Computed values

HSE06 hybrid DFT predicts that Ta2TiMo9 (Immm) has a cell volume per atom of 15.7 A^3/atom.
In experiments on Cs2 F6 In1 Na1 (Fm-3m), the volume is 17.65 Å³/atom (diffraction). r2SCAN meta-GGA predicts that Cs2 F6 In1 Na1 (Fm-3m) has a cell volume per atom of 17.5 A^3/atom.
HISS+SOC gives BaLaS2F (P4/nmm) a cell volume per atom of 26.0 A^3/atom.
Experimentally, Mg1 Pt3 (P4/mmm) has a volume of 14.00 Å³/atom (diffraction). HSE06 hybrid DFT gives Mg1 Pt3 (Pm-3m) a cell volume per atom of 15.0 A^3/atom.
WC predicts that As1 Cl6 Cs2 Na1 (Fm-3m) has a cell volume per atom of 28.0 A^3/atom.
rev-vdW-DF2 predicts that strontium thiogallate (I422) has a cell volume per atom of 23.6 A^3/atom.
DFT (PBEsol) predicts that barium zirconium sulfide (Cmmm) has a cell volume per atom of 24.5 A^3/atom.
In the lab, Rh (Fm-3m) shows a volume of 13.75 Å³/atom (diffraction). r2SCAN meta-GGA gives rhodium (Fm-3m) a cell volume per atom of 13.8 A^3/atom.
rMS-RPBEl predicts that Ga1 In2 N4 Sc1 (Cmmm) has a cell volume per atom of 11.8 A^3/atom.
DFT (PBEsol) predicts that H4 Pt1 Sr2 (I4/mmm) ((001) in-plane biaxial strain of +2%) has a cell volume per atom of 14.5 A^3/atom.
When Ca1 Ge2 Zn2 (I4/mmm) is measured, the volume is 19.23 Å³/atom (diffraction). HSE06 hybrid DFT predicts that Ca1 Ge2 Zn2 (I4/mmm) has a cell volume per atom of 19.6 A^3/atom.
Experimentally, SnO (P4/nmm) at ambient pressure has a volume of 17.48 Å³/atom (diffraction). DFT-LDA predicts that tin monoxide (Pca21) (at a pressure of 2 GPa) has a cell volume per atom of 16.8 A^3/atom.
PET-OMat-S (machine-learned potential) predicts that Al2LaZn3 (P6/mmm) has a cell volume per atom of 19.1 A^3/atom.
DFT-LDA predicts that Al2 C1 (P63/mmc) has a cell volume per atom of 12.6 A^3/atom.
r2SCAN meta-GGA gives Ba1 Ni2 P2 (I4/mmm) ((001) in-plane biaxial strain of +2.4%) a cell volume per atom of 18.8 A^3/atom.
PET-OMAD-S (machine-learned potential) predicts that NaBaAgSnTe4 (I-4) has a cell volume per atom of 34.1 A^3/atom.
r2SCAN meta-GGA gives Mo1 Nb4 Si1 (Cmmm) a cell volume per atom of 16.8 A^3/atom.
DFT (PBEsol) predicts that C2 In1 Ti3 (P63/mmc) has a cell volume per atom of 13.1 A^3/atom.
DFT (PBEsol) gives Nb1 Si2 Ti1 (Amm2) a cell volume per atom of 14.8 A^3/atom.
DFT (PBEsol) gives Si1 Ta1 Ti1 (I4/mmm) a cell volume per atom of 15.3 A^3/atom.
PET-OMat-S (machine-learned potential) gives In1 Ni3 (I4/mmm) a cell volume per atom of 13.0 A^3/atom.
r2SCAN meta-GGA gives ordered Sr0.5Ca0.5Br (R-3m) a cell volume per atom of 40.4 A^3/atom.
SevenNet-l3i5 (machine-learned potential) predicts that O6 Ru1 Sr2 Ti1 (I4/m) (at a pressure of 10 GPa) has a cell volume per atom of 11.7 A^3/atom.
DFT (PBEsol) predicts that Al2 As2 In3 P3 (Imm2) ((001) in-plane biaxial strain of +2%) has a cell volume per atom of 24.7 A^3/atom.